Simulation summary

A Sc-for-Sb substitution (ScSb) (site 1 of 3) in SbTe in P-3m1 (sublattice concentration 1/18) was studied in HSE06 hybrid DFT, where its calculated highest occupied to lowest unoccupied eigenvalue gap equals 0.154 eV. A thin film exposing the (010) face of ordered Cd0.8Zn0.2S (approx. thickness: 10 Å, orientation: {110} (parent cubic basis), substitution: O for outermost S) was studied in HSE06 hybrid DFT, where its calculated minimum direct energy gap equals 2.055 eV. Within GGA-PBEsol, the (10-10) face of Y2HfN3 (yttrium hafnium nitride) in P-3m1 (8.6 Å thick film) is found to have an electron work function of 3.3 eV. tellurium(IV) oxide (TeO2) in C2/c was studied in optB88-vdW, where its calculated largest energy gap near the Fermi level equals 2.669 eV and its calculated highest occupied to lowest unoccupied eigenvalue gap equals 2.669 eV. In experiments on TeO2 (P41212), the band gap is 3.58 eV (powder, 295 K, diffuse reflectance). As substituting for P in Cu2PS4 in I-42m (1 in 8) was studied in r2SCAN meta-GGA, where its density of states within about 0.4 eV of the Fermi energy equals 0.698 states/eV per atom. Within N12, a thin film exposing the (100) face of Y2RhSi2 (yttrium rhodium silicide) (roughly 13 angstroms thick, using the ordered phase's crystallographic axes, outermost yttrium atoms replaced by lanthanum) is found to have a density of states within about 0.2 eV of the Fermi energy of 0.664 states/eV per atom. A Ni-for-Ga substitution (NiGa) in wolframite-type gallium orthotantalate (25% Ni substitution) was studied in r2SCAN meta-GGA, where its lattice parameter a equals 4.583 Å, its b-axis lattice constant equals 5.575 Å, its c equals 4.981 Å, its average distance from the dopant site to its 6 nearest neighbors equals 1.995 Å and its volumetric strain based on volume per atom equals 0.035 %. SrZrSbAsO8 in Cm was studied in GGA-PBEsol, where its cell volume per atom equals 16 Å^3/atom. Within r2SCAN meta-GGA, the (100) face of TiTaSb (titanium tantalum antimonide) in I4/mmm (8.0 Å thick film) is found to have an average nearest-neighbor distance ⟨d_NN⟩ of 2.779 Å, a slab thickness d between the centres of the outermost atoms of 6.647 Å and a minimum interatomic distance of 2.710 Å. Pb substituting for Tl (site 1 of 2) in KNaTl2O2 in Cm (1 in 12) was studied in r²SCAN+rVV10, where its substitutional energy equals 0.4 eV. Within r2SCAN meta-GGA, intermetallic FePd2Al4 in R-3m is found to have a density of states within about 0.4 eV of the Fermi energy of 0.419 states/eV per atom. A neutral missing I atom (VI) (site 2 of 3) in Na4AgI5 (sodium silver iodide) in R-3m (supercell size: 30 atoms, reference: pure elements) was studied in r²SCAN+rVV10 (remark: doubtful: it includes the strain energy of another functional's geometry), where its formation energy E_f equals 4.2 eV.